Compound & Space group & System & Theory & Remark & Result & lab value \\
\hline
rhombohedral Sn$_{3}$SbO$_{4}$F$_{3}$ & R3 & - & GGA-PBEsol & - & theoretical smallest direct gap 2.738 eV & - \\
trigonal Mg$_{2}$SiO$_{4}$ (dimagnesium silicate) & P$\bar{3}$m1 & -2.4% uniaxial strain along [1-100] & r²SCAN & without LO-TO splitting & top optical phonon 985 cm-1 & unstrained Mg2SiO4 (Fd-3m): highest zone-centre phonon 834 cm⁻¹ (Raman) \\
Cd3SeS2 & Cmc21 & - & r²SCAN & - & highest zone-centre vibration of the computed cell 284.8 cm⁻¹; energy of mixing from CdS and CdSe in the P63mc structure 2.002 meV/atom & - \\
BaIn2Sb & P4mm & - & HSE06 & - & density of states within about 0.2 eV of the Fermi level 0.255 states/eV per atom; mean Fermi velocity 6.086 10⁵ m/s; shear modulus (Hill average) 16.33 GPa; Young's modulus (Hill average) 41.45 GPa; elastic constant C11 45.01 GPa; elastic constant C12 28.79 GPa & - \\
tetragonal Ba$_{2}$Mg$_{2}$P$_{2}$O & I4/mmm & - & PBE0 & - & theoretical band gap 1.74 eV & - \\
tetragonal Nb-Ag compound NbAg$_{4}$ & I4/m & -3% biaxial strain in the (001) plane, other dimensions held & PET-OMAD-S (machine-learned potential) & - & lowest optical phonon at the zone centre (negative if imaginary) 138.2 cm⁻¹ & - \\
rhombohedral ordered GaAs$_{0.75}$Sb$_{0.25}$ & R3m & - & r²SCAN & - & volume 24.2 Å³/atom & - \\
tetragonal zinc silicide Zn$_{4}$Si & I$\bar{4}$2m & on the lattice of Au4Si & LDA & - & density of states within about 0.2 eV of the Fermi level 0.347 states/eV per atom & - \\
orthorhombic Cu$_{3}$TaS$_{2}$Te$_{2}$ & Cmm2 & at 6 GPa & HSE06 & - & theoretical smallest direct gap 2.107 eV & - \\
orthorhombic Cs$_{2}$PbBrI$_{3}$ & Immm & - & GGA-PBEsol & - & volume 49.3 Å³/atom & - \\
hexagonal ScAlCO & P6$_{3}$mc & +1.6% uniaxial strain along [1-100], other dimensions held & PET-MAD-S 1.6 (machine-learned potential) & - & energy relative to the unstrained cell 3.069 meV/atom; uniaxial stress, positive in tension 5.144 GPa & - \\
Hf8Rh2AgAu & I4/mmm & -3% biaxial strain in the (110) plane & GGA-PBEsol & - & volume 18.5 Å³/atom & - \\
epsilon-Au$_{3}$In & - & -3% uniaxial strain along [001], other dimensions held & PET-MAD-S 1.6 (machine-learned potential) & - & lowest optical phonon at the zone centre (negative if imaginary) 44.60 cm⁻¹ & - \\
V4Ni & C2/m & - & r²SCAN & - & shortest distance from Ni to its first shell of neighbours 2.464 Å; longest distance from Ni to its first shell of neighbours 2.956 Å & - \\
trigonal ordered In$_{0.5}$Ga$_{0.5}$N & P3m1 & -1% uniaxial strain along [0001] & GGA-PBEsol & - & energy relative to the unstrained cell 1.195 meV/atom; uniaxial stress, positive in tension -2.584 GPa & - \\
SrTiF6 & R-3m & -0.75% biaxial strain in the (0001) plane & SOGGA & - & energy relative to the unstrained cell 0.995 meV/atom; mean in-plane stress, positive in tension -1.080 GPa & - \\